DFT results

KYGeS₃ (Pnma, no. 62) was studied in r2SCAN+rVV10, where its elastic shear modulus equals 18 GPa and its Young modulus equals 44 GPa.
Within r²SCAN, CaY2C6 (I4/mmm) is found to have a B0 of 98 GPa.
Mg₄InGa₇Te₁₆ (P4̄, no. 81) was studied in r²SCAN, where its E_f equals -0.60 eV/atom.
Co₂RuAl₃ (P3̄m1, no. 164) was studied in r²SCAN, where its magnetic moment per atom equals 0.00 μB per atom.
Within r²SCAN, Lu₂Zn₆Th₂O₆S₇(001) (P4̄m2, no. 115) (remark: may be polar) is found to have a surface energy per unit area of 2.41 J m-2.
SmAg₇Mn₇InF₄₈ (P1, no. 1) was studied in r2SCAN+U (remark: 4f moments left out), where its max. atomic moment equals 2.47 Bohr magnetons, its magnetization equals 0.19 T and its E(lowest non-FM order) − E(FM) equals -12 meV per magnetic atom.
Within G₀W₀@r2SCAN, Si7N8 (Imm2) is found to have a theoretical min. direct gap (G0W0, incl. SOC) of 3.93 eV and a theoretical offset of the smallest direct gap above the band gap in G0W0 with SOC of 0.17 eV.
AlTi4Ge2AsO16 (Pmma) was studied in r2SCAN+rVV10, where its elastic shear modulus equals 134 GPa and its Young modulus equals 341 GPa.
Within r2SCAN+rVV10, the (010) surface of Sc3ZrGaSi2Te (Cmcm) is found to have a work function φ of 3.93 eV.
Within r2SCAN+rVV10, CrIn₂SnAs₄(213) (I4̄2m, no. 121) is found to have a surface energy per unit area of 0.79 J m-2.
Li₂Ba₂AgAsTe₂ (P3̄m1, no. 164) was studied in r2SCAN+rVV10, where its theoretical smallest direct gap equals 0.81 eV.
Within revTPSS, Hf3Ga2B4 (P-3m1) is found to have a theoretical energy gap of 0.00 eV.
Within r2SCAN+rVV10, against HSE06's band edges, interstitial hydrogen in BaYAuTe₃ (Cmcm, no. 63) is found to have an EC − ED of 0.62 eV, an acceptor level position above Ev of 0.56 eV, an energy separation between the deepest defect level and the nearest band edge of 0.56 eV and a defect formation energy of interstitial hydrogen in the +1 charge state for EF at the top of the valence band of 1.37 eV.
GeSi₁₇C₁₈(010) (Pm, no. 6) was studied in DD-RSH-CAM, as a correction to r2SCAN+rVV10, where its depth of the valence band maximum below the vacuum level from DD-RSH-CAM equals 6.35 eV and its DD-RSH-CAM electron affinity equals 3.10 eV.
MgNiPt₄Zn₄ (P4/m, no. 83) was studied in r²SCAN, where its B0 equals 176 GPa.
Zr₁₉TiSnSb₁₂N₃ (P312, no. 149) was studied in PBEsol, where its calculated density equals 7.90 g/cm3, its decomposition energy ΔEd (compound minus competing phases) equals 48 meV/atom and its Fermi-level density of states equals 0.57 per eV per atom.
Within HSE06, Tl₂(CN₂)₃ (R3̄c, no. 167) is found to have a theoretical smallest direct gap of 2.24 eV, a theoretical E_gap with SO coupling of 2.23 eV, a calculated density of 5.14 g/cm3 and a decomposition energy ΔEd (compound minus competing phases) of 514 meV/atom.
Interstitial H in TiFe5Al2 (P4/mmm) was studied in r²SCAN, where its Eb of one added H atom equals -0.16 eV, its volume occupied by a single inserted H atom equals 3.5 Å3, its net cell magnetic moment change ΔM for one added H atom equals 1 Bohr magnetons and its net moment loss −ΔM on addition of one H atom equals -1.00 Bohr magnetons.
Within r²SCAN, Li5CoN3 (C2/m) is found to have a cell volume per atom of 9.0 Å3/atom.
Within LDA, Sc₆Ta₂C₇(100) (Fm3̄m, no. 225) is found to have a surface energy per unit area of 1.70 J m-2.
Within r²SCAN, NbTcOsAl (F4̄3m, no. 216) is found to have a magnetic moment per atom of 0.00 μB per atom.
A neutral Ni vacancy in Ni9MnO10 (C2/m) (Ni-rich) was studied in r2SCAN+U, where its E_f equals 1.51 eV.
SrThB₄C₂ (R3̄m, no. 166) was studied in r²SCAN, where its E_f equals -0.42 eV/atom.
Within r²SCAN, RhV26N27 (P-6m2) is found to have a cell volume per atom of 8.6 Å3/atom.
RbY2Ti2TaO10 (P21/c) was studied in HSE06, where its theoretical smallest direct gap equals 4.72 eV.
Ti21WMo6N30 (P-31m) was studied in r²SCAN, where its cell volume per atom equals 9.8 Å3/atom.
Within HSE06 (on a learned potential's structures, which DFT didn't relax again where its forces were small, with any size correction from that potential's own relaxations, and in HSE06's lattice), La2MgO4 (Pbam) (ion: Cu, by: interstitial, directions: 1) is found to have a HSE06-calculated migration energy Em of Cu_i along the easiest route of 0.99 eV.
Within r²SCAN, CsSr₂Nb₃O₁₀ (P4/mmm, no. 123) is found to have a cell volume per atom of 15.0 Å3/atom. Experiment gives it a volume of 14.71 Å³/atom (diffraction).
Hf₃InB₄ (P6̄m2, no. 187) was studied in r²SCAN, where its magnetic moment per atom equals 0.00 μB per atom.
Within HSE06, BeGeAs2 (Pca21) is found to have a cell volume per atom of 19.7 Å3/atom.
Ba₃O₂(O₂) (I4mm, no. 107) was studied in r²SCAN, where its theoretical smallest direct gap equals 2.47 eV.
MgAlO(BO₃) (Pnma, no. 62) was studied in a hybrid's calculation of manganese's light (HSE06 ΔSCF on r2SCAN+U's structure, scaled to measurement), where its Mn²⁺ emission energy equals 1.65 eV.